Computed values

Calculations on B4 zinc oxide with revPBE yield a volume per atom of 13 Å^3/atom. When ZnO (P63mc) is measured, the volume is 11.90 Å³/atom (293 K, diffraction).
Calculations on trigonal HfW2N3 in P-3m1 (external pressure of 16 GPa) with revPBE yield a calculated bandgap of 0.0 eV.
Calculations on orthorhombic SrCaNiF6 in Aea2 with PBE+U yield a volume per atom of 14 Å^3/atom.
With CHGNet 0.3.0 (machine-learned potential), we obtain for tetragonal ordered CuIn0.5Ga0.5Se2 in I-4 ((100)-plane biaxial strain: -1.5%) a volume per atom of 24 Å^3/atom.
With DFT (LDA), we obtain for Zn2SO4 in P2/c a hole eff. mass (directional harmonic avg.) of 0.625 m_0.
With DFT-r2SCAN, we obtain for MoSeTe in P-6m2 (-3% biaxial strain in the (0001) plane) a calculated minimum direct band gap of 0.929 eV.
With SCAN, we obtain for Y2Sc3GaN6 in Cm (remark: doubtful: it includes the strain energy of another functional's geometry) a ΔH_f of -1.7 eV per atom.
Calculations on trigonal Ti3Ta3Al2C4 in P-3m1 with DFT-PBE yield a ΔH_f of -0.8 eV per atom.
Calculations on a two-dimensional (2D) nanosheet of molybdenum diselenide (MoSe2) (-0.5% equibiaxial in-plane strain) with GFN1-xTB (tight binding) (remark: without LO-TO splitting) yield an ω_max(Γ) of 304 cm-1.
Calculations on monoclinic ordered W0.25Mo0.75S1.5Se0.5 in Cm with PBE+D3(BJ) (remark: doubtful) yield an electron effective mass m* of 0.55 m_0.
With DFT-r2SCAN, we obtain for orthorhombic lithium metagermanate (Li2GeO3) in Cmc21 a softest optical mode frequency at q = 0 (negative if unstable) of 155.4 cm-1.
With DFT-PBE, we obtain for rhombohedral Hf2Zr2N3 in R3m ((0001) in-plane biaxial strain of +1.6%, no out-of-plane cell relaxation) a DOS within ~0.2 eV of E_F of 0.663 states/eV per atom, an E(ε) − E(0) of 10.15 meV atom⁻¹ and a mean in-plane stress σ_∥ (positive = tensile) of 7.161 GPa.